| formula | space group | case | method | remark | result | lab value |
|---|---|---|---|---|---|---|
| InSiS₃ | P3̄1m | - | G0W0 from r2SCAN | - | smallest direct energy gap from single-shot GW with r²SCAN orbitals and eigenvalues 3.52 eV; offset of the smallest direct gap above the band gap in G0W0 starting from r2SCAN 0.51 eV | - |
| Nb₃Zn₃N(211) | Fd3̄m | - | DFT-r2SCAN | - | surface formation energy 2.2 J m-2 | - |
| Cu₂MgSiSeS₃ | Cm | - | HSEsol | - | theoretical smallest direct gap 2.71 eV; theoretical electronic band gap Eg with SOC included 2.71 eV; crystallographic density Dx 3.86 g cm⁻³; energy relative to the most stable decomposition products 6 meV/atom | - |
| Cd₃SiO₅(211) | P4̄3m | - | DFT-r2SCAN | perhaps lowered by a distortion | surface formation energy 0.8 J m-2 | - |
| Pr₂Ni₃Ge₅(101) | Ibam | no spin | DFT-r2SCAN | - | surface formation energy 1.1 J m-2 | - |
| Bi₂FeGaO₆(100) | P1 | - | r2SCAN+U | - | surface formation energy 0.7 J m-2 | - |
| ScCu₂Si₂ | I4/mmm | - | DFT-r2SCAN | - | average volume per atom 14 Å^3/atom | - |
| rock-salt NiO | - | start: r²SCAN | DFT (r2SCAN) | - | energy gap Eg of the r²SCAN calculation used as input to G₀W₀ 2.32 eV | - |
| Mo₁₃O₃₃ | P1 | - | r2SCAN+U | the magnetic order is undecided | max. atomic moment 1.30 μB; magnetisation μ0M 0.00 T | - |
| GaTi₄N₃ | P6₃/mmc | - | DFT-r2SCAN | - | theoretical band gap Eg 0.0 eV | - |
| Sc3P2 | Pnma | - | DFT-r2SCAN | - | total magnetic moment per atom 0.0 μB per atom | - |
| Fe2NiB | Pnma | (011) surface | DFT-r2SCAN | - | vacuum work function 4.7 eV | - |
| Na4CaUO6 | Fdd2 | - | DFT-r2SCAN | - | E_form -2.7 eV per atom | - |
| In₂GeSe | I4̄2d | - | HSE06 with spin-orbit coupling | - | theoretical band gap Eg 0.3 eV | - |
| NaNb6Se8 | I-42m | (110) surface | DFT-r2SCAN | perhaps lowered by a distortion | surface formation energy 0.4 J m-2 | - |
| Mn₃Se₂S₄ | Pbca | - | DFT-r2SCAN | - | average volume per atom 20 Å^3/atom | - |
| Sr₃CaS₄ | Cmmm | - | AFQMC on cohesion (with the RPA's size correction) | - | cohesive energy from auxiliary-field quantum Monte Carlo 4.832 eV per atom; fraction of the cohesive energy due to electron correlation 27 % | - |
| Zr₃Te₂ | I4/mmm | - | optB86b-vdW | - | total magnetic moment per atom 0.0 μB per atom | - |
| V₂OsC(202̄1) | P6₃/mmc | - | DFT-r2SCAN | - | surface formation energy 2.8 J m-2 | - |
| Ruddlesden-Popper Sr₃Fe₂O₆(100) | I4/mmm | - | r2SCAN+U | - | surface formation energy 1.0 J m-2 | - |
| CaMn₁₆O₃₂ | Pm | - | r2SCAN+U | - | crystallographic density Dx 4.38 g cm⁻³; energy relative to the most stable decomposition products 13 meV/atom | - |
| orthorhombic PrVO₃ | - | - | DFT-r2SCAN | - | shear elastic modulus 86 GPa; Young modulus 224 GPa | - |
| Ga₂AlPSe₃(201̄) | Cm | - | r2SCAN+rVV10 | - | surface formation energy 0.7 J m-2 | - |
| Li₂SO₄·H₂O | P2₁ | - | r2SCAN+rVV10 | - | average volume per atom 10 Å^3/atom | volume = 10.33 Å³/atom (diffraction) |
| CaPbAl₄O₈(101) | Imm2 | - | DFT-r2SCAN | - | surface formation energy 1.5 J m-2 | - |
| löllingite (FeAs₂) | - | - | DFT-r2SCAN | - | shear elastic modulus 127 GPa; Young modulus 297 GPa | - |
| Li₂CdGeS₄ | I4̄ | - | AFQMC on cohesion (against r2SCAN) | - | cohesive energy correction ΔE_coh from AFQMC 0.10 eV per atom | - |
| La₃Ni₂In₃ | P6̄2m | - | DFT-r2SCAN | - | total magnetic moment per atom 0.0 μB per atom | - |
| Mg₂CdSe₃ | Cc | - | DFT-HSE06 | - | theoretical band gap Eg 2.9 eV | - |
| MgNiGe₂O₆ | C2/c | - | r2SCAN+U | - | B0 139 GPa | - |
| BiSiTe3 | P-31m | - | a photovoltaic cell's simulation (drift-diffusion, with HSE06's gap and AMSET on r2SCAN's bands) | - | PV cell efficiency (lamp illumination) 0 % | - |
| HfMoP | P6̄2m | - | DFT-r2SCAN | - | total magnetic moment per atom 0.0 μB per atom | - |